Simulation summary

[PET-OMat-S (machine-learned potential)] HfTi2Si2 [I4/mmm], -2.4% biaxial strain in the (110) plane: volume per atom = 16.1 Å³ per atom
[PET-OMat-S (machine-learned potential)] SrCd2Sb2 [P-3m1], +2.25% equibiaxial strain in (10-10): volume per atom = 32.4 Å³ per atom [experiment: unstrained SrCd2Sb2 (P-3m1): volume 30.04 Å³/atom (diffraction)]
[r2SCAN meta-GGA] LiPt2Sn [P6_3/mmc], +0.75% equibiaxial strain in (0001): volume per atom = 17.7 Å³ per atom
[MACE-MPA-0 (machine-learned potential)] Ti3GeO8 [P3m1], +2% biaxial strain in the (11-20) plane: volume per atom = 24.2 Å³ per atom